At the DFT-r2SCAN level, NbPSe (001) (Immm) (t$_{film}$ = 18.6 Å) shows a work function of 5.17 eV.
According to DFT-PBE, ordered CoSi$_{0.25}$Ge$_{0.75}$ (010) (Cm) (t$_{film}$ = 5.5 Å) has a work function of 4.54 eV.
According to DFT-PBEsol, the (110) surface of CoNiSi4 (I41/amd) (3.8 Å film) has a work function of 4.69 eV.
At the DFT-PBEsol level, LuNi$_{2}$B$_{2}$C (100) (I4/mmm) (t$_{film}$ = 5.1 Å) shows a work function of 4.32 eV.
According to DFT-r2SCAN, HfNi$_{2}$Si$_{2}$ (100) (I4/mmm) (t$_{film}$ = 7.4 Å) has a work function of 4.76 eV.
At the rev-vdW-DF2 level, WC-type NbN (11$\bar{2}$0) (t$_{film}$ = 5.8 Å) shows a work function of 4.23 eV. As measured, NbN (phase not stated) has a work function of 3.92 eV.
At the DFT-PBEsol level, a neutral S vacancy (next to 3 Cu) in a sheet of CuAl2S4 (28-atom cell) (remark: doubtful) shows a work function of 6.26 eV.
At the DFT-PBE level, Sc$_{3}$CoC$_{4}$ (010) (Immm) (t$_{film}$ = 10.7 Å) shows a work function of 3.87 eV.
At the DFT-PBE level, Ta$_{2}$C (001) (Fd$\bar{3}$m) (t$_{film}$ = 6.6 Å) shows a work function of 4.10 eV.
According to revPBE, hcp Hf (10$\bar{1}$0) (P6$_{3}$/mmc) (t$_{film}$ = 13.7 Å) has a work function of 3.80 eV. Measurements on Hf (hcp, P63/mmc) find a work function of 3.9 eV (photoemission).
According to DFT-PBEsol, NaFeAs (100) (P4/nmm) (t$_{film}$ = 9.8 Å) (remark: doubtful) has a work function of 3.12 eV. Experimentally, NaFeAs (P4/nmm) has a work function of 2.45 eV (on the (001) face, by laser photoemission, on a cleaved crystal).
At the DFT-r2SCAN level, VSb$_{2}$ (101) (I4/mcm) (t$_{film}$ = 8.4 Å) shows a work function of 4.18 eV.
According to DFT-r2SCAN, BaPtSb (11$\bar{2}$0) (P$\bar{6}$m2) (t$_{film}$ = 6.9 Å) has a work function of 3.40 eV.
At the DFT (LDA) level, a 2D slab of ZrSnS$_{2}$Se$_{2}$ (Pm) (layer count 1) (remark: doubtful) shows a work function of 6.35 eV.
At the DFT-r2SCAN level, ordered Hf$_{0.25}$Ti$_{0.75}$N (010) (C2/m) (t$_{film}$ = 4.6 Å) shows a work function of 3.21 eV.
According to DFT-PBEsol, Cu3Ti-type Cu$_{3}$Sn (100) (t$_{film}$ = 8.5 Å) has a work function of 4.69 eV.
At the DFT-r2SCAN level, a neutral bismuth monovacancy (V$_\text{Bi}$) (site 1 of 2) in a sheet of GeBi$_{2}$Te$_{4}$ (28-atom simulation cell, biaxially strained in-plane by +1%) (remark: doubtful) shows a work function of 5.50 eV.
At the DFT-PBEsol level, trigonal Te (10$\bar{1}$1) (t$_{film}$ = 11.6 Å) shows a work function of 4.61 eV. When Te (P3121) is measured, the work function is 4.95 eV.
According to WC, TiSb$_{2}$ (101) (I4/mcm) (t$_{film}$ = 10.8 Å) has a work function of 4.31 eV.
At the DFT-PBE level, LaIrSi$_{3}$ (100) (I4mm) (t$_{film}$ = 6.4 Å) shows a work function of 3.97 eV.
At the DFT-r2SCAN level, orthorhombic PdSi (100) (t$_{film}$ = 13.9 Å) shows a work function of 4.97 eV.
At the DFT-PBE level, the (11-20) surface of Mo3CrN4 (P-6m2) (7.0 Å film) (remark: doubtful) shows a work function of 4.24 eV.
At the DFT-PBE level, Mn$_{2}$AlB$_{2}$ MAB phase (100) (t$_{film}$ = 8.7 Å) shows a work function of 4.51 eV.
According to DFT-r2SCAN, C40 NbSi$_{2}$ (0001) (t$_{film}$ = 10.9 Å) has a work function of 4.06 eV. Experiment gives NbSi2 (P6222) a work function of 4.2 eV.